Task: estimate the DFT-r2SCAN result for Cd2SiGeAs4 (I-4).
Answer: average volume per atom 24.6 Å³/atom

Q: What does DFT-PBEsol give for CaC₂ (calcium carbide) (P-1, #2) (started as P-1 (form 1))?
A: The average volume per atom is 15.5 Å³/atom.
Measurements on it find a volume of 16.32 Å³/atom (diffraction).

Task: estimate the SevenNet-0 (machine-learned potential) result for EuCd₂Ag₃ (Cmmm, #65).
Answer: average volume per atom 23.4 Å³/atom

Q: What does DFT-PBE give for BaPbZr₂O₆ (Amm2, #38)?
A: The average volume per atom is 15.0 Å³/atom.

Q: What does DFT-PBE give for WN (tungsten mononitride) (P6₃/mmc, #194)?
A: The average volume per atom is 10.2 Å³/atom.
When WN (P-6m2) is measured, the volume is 10.23 Å³/atom (diffraction).

Q: What does PET-OMat-S (machine-learned potential) give for SnPbSi₄Ge₆ (Pm, #6) (-1.5% biaxial strain in the (010) plane)?
A: The average volume per atom is 24.3 Å³/atom.

Task: estimate the DFT (LDA) result for ordered Ca₀.₅Sr₀.₅Hg (Fm-3m, #225).
Answer: average volume per atom 25.7 Å³/atom

Q: What does MACE-MPA-0 (machine-learned potential) give for Lu₂Se₃ (lutetium(III) selenide) (R-3c, #167)?
A: The average volume per atom is 27.3 Å³/atom.

Q: What does PBE+D3 give for SiO2 (P6222)?
A: The average volume per atom is 13.9 Å³/atom.
Experiment gives SiO2 (P6222) a volume of 13.23 Å³/atom (diffraction).

Task: estimate the DFT-PBE result for ordered W₀.₅Mo₀.₅Ge₀.₂₅Si₁.₇₅ (P4mm, #99) (-1.2% biaxial strain in the (001) plane).
Answer: average volume per atom 13.6 Å³/atom

Task: estimate the r2SCAN+D3(BJ) result for SnBiBr (P3m1, #156).
Answer: average volume per atom 33.9 Å³/atom

Task: estimate the optB88-vdW result for Sn6S5Se (Amm2).
Answer: average volume per atom 26.0 Å³/atom

Q: What does DFT-PBE give for SnOHCl (Pmm2, #25)?
A: The average volume per atom is 18.2 Å³/atom.

Task: estimate the DFT-PBEsol result for ordered Sb₂Se₀.₇₅Te₀.₂₅ (P3m1, #156) (-2.4% biaxial strain in the (0001) plane).
Answer: average volume per atom 27.4 Å³/atom

Q: What does PBE+D3(BJ) give for ordered ZrS₀.₅SeTe₀.₅ (P3m1, #156)?
A: The average volume per atom is 24.8 Å³/atom.

Task: estimate the DFT-r2SCAN result for InAlN2 (Pna21).
Answer: average volume per atom 12.7 Å³/atom